According to GGA-PBE, C1 Co2 Fe1 Sn1 (space group P4/mmm) ((001) plane strained biaxially by +1.5%) has a highest spin moment of any atom of 1.367 Bohr magnetons, an E(ε) − E(0) of 6.528 meV per atom and an avg. in-plane stress (+ = tension) of 5.709 GPa.
According to PBE+U, Mn2SbO4 (space group P-1) has a highest spin moment of any atom of 4.600 Bohr magnetons.
At the GGA-PBE level, Sr3Mg2Ni8Sn (space group C2/m) shows a highest spin moment of any atom of 0.000 Bohr magnetons.
At the DFT-LDA level, Fe7Pt (space group Im-3m) (on the lattice of Fe7Co) shows a highest spin moment of any atom of 2.013 Bohr magnetons.
According to r2SCAN meta-GGA, Cr1 Li2 O3 Rb1 (space group Cmcm) has a highest spin moment of any atom of 2.890 Bohr magnetons.
According to GGA-PBEsol, Hf1 O8 Ti2 V1 (space group Cmmm) (ε = +1.6% along [100], all other strain components zero) has a highest spin moment of any atom of 0.865 Bohr magnetons, an E(ε) − E(0) of 3.510 meV per atom and a uniaxial tensile stress (negative in compression) of 6.890 GPa.
At the r2SCAN meta-GGA level, Co4 Li3 O8 W1 (space group C2/m) shows a highest spin moment of any atom of 2.640 Bohr magnetons.
According to GGA-PBE, Cd1 Mn1 Te2 (space group Cmmm) has a highest spin moment of any atom of 4.060 Bohr magnetons.
At the GGA-PBEsol level, Mn2SeTe (space group R-3m) (+1.2% shear strain between [11-20] and [1-100]) shows a highest spin moment of any atom of 3.992 Bohr magnetons, an E(ε) − E(0) of 0.329 meV per atom and a shear stress σ_s of 0.437 GPa.
According to WC, Ge1 Mn1 S2 (space group C2/m) ((001) plane strained biaxially by -1%) has a highest spin moment of any atom of 4.117 Bohr magnetons.
Experiment gives Fe1 La1 O3 (Pnma) an ordered moment of 4.6 μB (for Fe). According to GGA-PBE, Fe1 La1 O3 (space group P3m1) has a highest spin moment of any atom of 4.089 Bohr magnetons.
At the revTPSS level, Cr1 Na1 O2 (space group C2/m) (pressure: 4 GPa) shows a highest spin moment of any atom of 2.710 Bohr magnetons.
Measurements on Cl2 Co1 (rhombohedral, R-3m) find an ordered moment of 3.1 μB (for Co, neutron diffraction). At the r2SCAN+rVV10 level, Cl2 Co1 (space group P-3m1) shows a highest spin moment of any atom of 2.617 Bohr magnetons.
According to PBE+U, Ca2Mn7F18 (space group P-1) has a highest spin moment of any atom of 4.680 Bohr magnetons.
At the r2SCAN meta-GGA level, LiMnMo2O8 (space group C2/c) shows a highest spin moment of any atom of 3.700 Bohr magnetons.
Measurements on Li1 Mn1 O4 P1 (olivine, Pnma) find an ordered moment of 4.29 μB (for Mn). At the HSE06 hybrid DFT level, Li1 Mn1 O4 P1 (space group I-4) shows a highest spin moment of any atom of 4.551 Bohr magnetons.
According to GGA-PBE, Ca3Pd2Ni2Bi8 (space group Pbam) has a highest spin moment of any atom of 0.000 Bohr magnetons.
At the r2SCAN meta-GGA level, Fe2 O7 Sc3 (space group Cm) shows a highest spin moment of any atom of 4.010 Bohr magnetons.
In experiments on Ni1 O3 Se1 (Pnma), the ordered moment is 2.11 μB (perovskite, for Ni, 2.3 K, neutron powder diffraction). According to r2SCAN meta-GGA, Ni1 O3 Se1 (space group Pnma) has a highest spin moment of any atom of 1.670 Bohr magnetons.
At the HSE06 hybrid DFT level, La2LuFeO6 (space group P4/mmm) (at 5 GPa) shows a highest spin moment of any atom of 2.513 Bohr magnetons.
At the PBEsol+U level, Fe3 In1 O6 (space group R3) ((0001) plane strained biaxially by +2%) shows a highest spin moment of any atom of 4.225 Bohr magnetons.
According to GGA-PBE, Cr6 Si6 Zr1 (space group P6/mmm) has a highest spin moment of any atom of 0.000 Bohr magnetons.
At the GGA-PBEsol level, HfV3O8 (space group Pm) (remark: doubtful) shows a highest spin moment of any atom of 1.108 Bohr magnetons.
At the GGA-PBE level, Al3 B1 C2 Mn1 (space group P63/mmc) shows a highest spin moment of any atom of 2.630 Bohr magnetons.
As measured, KMnF3 (Pm-3m) has an ordered moment of 5.1 μB (perovskite, for Mn, neutron diffraction). According to PBEsol+U, cubic perovskite KMnF3 (space group Pm-3m) has a highest spin moment of any atom of 4.213 Bohr magnetons.
According to WC, Mn2 S4 Sn1 (space group Cmmm) ((001) plane strained biaxially by +1.2%) has a highest spin moment of any atom of 4.279 Bohr magnetons.
According to SCAN, Bi2 Fe1 O6 Sc1 (space group R3) (-1.5% uniaxial deformation along [0001]) (remark: not the ground state) has a highest spin moment of any atom of 4.099 Bohr magnetons.
At the r2SCAN+rVV10 level, O7 Ru1 Sr3 Ti1 (space group I4mm) (remark: doubtful) shows a highest spin moment of any atom of 1.413 Bohr magnetons.
According to GGA-PBE, Ti6Ni7Ga16 (space group Fm-3m) has a highest spin moment of any atom of 0.000 Bohr magnetons.
At the r2SCAN meta-GGA level, Cr2 In1 Mn3 O9 (space group P63cm) shows a highest spin moment of any atom of 3.770 Bohr magnetons.
According to r2SCAN+rVV10, Al1 Fe3 O6 (space group R3) has a highest spin moment of any atom of 4.033 Bohr magnetons.
According to PBE+U, Gd1 Ni8 Rh2 Si2 (space group P4/nmm) has a highest spin moment of any atom of 6.890 Bohr magnetons.